DFT results

With DFT (r2SCAN), we obtain for dizirconium carbide (space group R-3m) (keeping the Ti2C lattice) a density of states within about 0.2 eV of the Fermi level of 0.307 states/eV per atom and a mean Fermi velocity of 5.201 10⁵ m/s. Experimentally, Cu2S (P43212) has a volume of 15.02 Å³/atom (diffraction). Calculations on dicopper sulfide (space group Cmcm) with DFT (PBE) yield a volume of 16.9 Å³/atom. With vdW-DF, we obtain for Sr2HfSnO6 (space group I4/m) (remark: doubtful: it includes the strain energy of another functional's geometry) a formation energy of -3.01 eV/atom. With DFT (PBE), we obtain for a sheet of TiOCl a work function of 4.95 eV. Calculations on ZrWC2 (space group P-6m2) with SevenNet-0 (machine-learned potential) yield a volume of 11.9 Å³/atom. With GFN1-xTB (tight binding), we obtain for CSi3 (space group Fmm2) a bulk modulus of 123 GPa. With SevenNet-l3i5 (machine-learned potential), we obtain for HfSi7C8 (space group P3m1) an elastic constant C44 of 45.38 GPa, a Poisson's ratio (Hill average) of 0.309, a longitudinal speed of sound in a polycrystal of 8.335 km/s, a transverse speed of sound in a polycrystal of 4.384 km/s and an elastic Debye temperature of 652.9 K. With SevenNet-l3i5 (machine-learned potential), we obtain for Ti2CSi (space group R-3m) ((0001) in-plane biaxial strain of +1.6%, no out-of-plane cell relaxation) an energy relative to the unstrained cell of 6.931 meV/atom and a mean in-plane stress, positive in tension of 5.155 GPa. Calculations on a 2D sheet of niobium(IV) oxide with revPBE yield a computed band gap of 0.00 eV. Calculations on GaScAl2O6 (space group R3) (-1% biaxial strain in the (0001) plane) with PET-MAD-S 1.6 (machine-learned potential) yield an energy relative to the unstrained cell of 3.034 meV/atom and a mean in-plane stress, positive in tension of -5.220 GPa. Calculations on NbMo3Si3Ge (space group Pm) with DFT (r2SCAN) yield a density of states within about 0.2 eV of the Fermi level of 0.444 states/eV per atom. With DFT (r2SCAN), we obtain for Ag2PbGeTe4 (space group Ama2) a density of 6.582 g/cm³, a mean distance to the nearest neighbour of 2.703 Å, a lattice constant a of 11.19 Å, a lattice constant b of 11.45 Å, a lattice constant c of 7.927 Å and a mean distance from the Te site to its first shell of neighbours of 2.716 Å. Calculations on w-BN (space group P63mc) (-2.4% biaxial strain in the (0001) plane) with PET-OMAD-S (machine-learned potential) yield an energy relative to the unstrained cell of 23.01 meV/atom and a mean in-plane stress, positive in tension of -27.27 GPa. With PET-OMat-S (machine-learned potential), we obtain for In4AuAlAs5P (space group Cm) a formation energy of -0.16 eV/atom. With DFT-LDA, we obtain for TaWMoP3 (space group P3m1) ([0001] axis strained uniaxially by +3%) a lattice constant a of 3.180 Å, a lattice constant c of 9.919 Å, a density of 10.58 g/cm³, a mean distance to the nearest neighbour of 2.459 Å, a shortest distance from W to its first shell of neighbours of 2.446 Å and a longest distance from W to its first shell of neighbours of 2.456 Å. With DFT (PBEsol), we obtain for zinc tin trioxide (space group C2/m) ([010] axis strained uniaxially by -1%) an energy relative to the unstrained cell of 0.919 meV/atom and a uniaxial stress, positive in tension of -2.256 GPa. With PET-OMat-S (machine-learned potential), we obtain for ordered Ti0.25Zr0.5Hf0.25Si (space group Pmm2) a volume of 17.3 Å³/atom. Calculations on ordered CdBeS1.5Se0.5 (space group Pmm2) with DFT-LDA yield a density of 4.517 g/cm³, a mean distance to the nearest neighbour of 2.275 Å, a lattice constant a of 3.691 Å, a lattice constant b of 3.729 Å, a lattice constant c of 11.16 Å and a mean distance from the Be site to its 4 nearest neighbours of 2.169 Å. Calculations on ordered TiSi0.625Ge0.375 (space group P2/m) with DFT (r2SCAN) yield a density of states within about 0.4 eV of the Fermi level of 0.513 states/eV per atom. Calculations on Al3AsSb2 (space group Cm) with DFT (r2SCAN) yield a hole mass (harmonic mean over directions) of 0.220 m_e and an energy relative to the Imm2 order of 8.902 meV/atom. With DFT-LDA, we obtain for NaHZnP2O7 (space group P-1) a computed smallest direct gap of 4.318 eV. With DFT (PBE), we obtain for NiAs-type SnCu (uniaxial strain ∥ [0001]: -4.5%, transverse dimensions constant) a density of states within about 0.2 eV of the Fermi level of 0.303 states/eV per atom and a mean Fermi velocity of 11.86 10⁵ m/s. With PW91, we obtain for ordered Ta0.5Nb1.5CN (space group Pmm2) (remark: doubtful: the k-mesh, or the interpolation on it, may be too coarse) a density of states within about 0.2 eV of the Fermi level of 0.457 states/eV per atom. When CsPbBr3 (Pnma) at ambient pressure is measured, the hole mass is 0.24 m_e (single crystal, angle-resolved photoelectron spectroscopy). With DFT-LDA, we obtain for cubic CsPbBr3 (space group Pm-3m) (at 4.5 GPa) a hole mass (harmonic mean over directions) of 0.073 m_e.